Computed values

La4Ga2N5 (space group C2/m)
functional: PBEsol
volume: 17.2 Å³ per atom

Ca2WVO6 (space group P2_1/c, no. 14)
functional: PBE+U
volume: 12.3 Å³ per atom

cristobalite-type boron arsenate, (110)-plane biaxial strain: +3%, cell clamped out of plane
functional: r2SCAN
theoretical smallest direct gap: 5.318 eV

yttrium monoaluminate (YAlO3) (space group R-3c, no. 167), +1.5% (0001) biaxial strain
functional: PET-MAD-S 1.6 (machine-learned potential)
lowest optical phonon at the zone centre (negative if imaginary): -34.96 cm⁻¹

AuAg2CuIn12 (space group Pmm2)
functional: PET-OMat-S (machine-learned potential)
energy of formation: -0.01 eV per atom

TaMoS4 (space group Pm), +2.4% biaxial strain in the (001) plane
functional: PBE+D3(BJ)
volume: 18.5 Å³ per atom

HfSi5N8 (space group R-3m, no. 166)
functional: PET-OMat-S (machine-learned potential)
volume: 9.4 Å³ per atom

Na2TaNbO6 (space group P4mm, no. 99)
functional: SevenNet-l3i5+D3(BJ) (machine-learned potential)
volume: 12.6 Å³ per atom

In2Ga2Se3Te (space group P3m1, no. 156), +1.2% shear deformation between [11-20] and [0001]
functional: PBE+D3(BJ)
mean distance to the nearest neighbour: 2.605 Å
shortest distance from Te to its first shell of neighbours: 2.791 Å
longest distance from Te to its first shell of neighbours: 2.792 Å

TiWO5 (space group I4mm, no. 107), fixed SnWO5 cell
functional: PW91
remark: doubtful
hole mass (harmonic mean over directions): 1.568 m_e

Ta2PbSiGe4 (space group P-42m, no. 111), -1% (001) biaxial strain
functional: PET-MAD-S 1.6 (machine-learned potential)
volume: 25.8 Å³ per atom

cubic boron monophosphide
functional: PBE+D3(BJ)
volume: 11.4 Å³ per atom
expt.: volume 11.68 Å³/atom (diffraction)

ScCrH2 (space group Pmmm, no. 47), +2% strain along [001], no Poisson relaxation
functional: PBEsol
remark: without LO-TO splitting
top optical phonon: 1429 cm⁻¹

Ti4Co7Ge3Si3 (space group R3m, no. 160), -3% (0001) biaxial strain
functional: r2SCAN
lattice constant a: 10.30 Å
lattice constant c: 6.637 Å
density: 7.400 g/cm³
mean distance to the nearest neighbour: 2.332 Å
shortest distance from Co to its first shell of neighbours: 2.229 Å
longest distance from Co to its first shell of neighbours: 2.699 Å

SnGeSe4, atomically thin sheet
functional: PBEsol
lattice constant a: 3.689 Å
lattice constant b: 6.404 Å
mean distance to the nearest neighbour: 2.593 Å
height between the outermost atoms: 3.127 Å

24R-carborundum, +2.4% (0001) biaxial strain
functional: LDA
remark: doubtful
energy relative to the unstrained cell: 21.18 meV/atom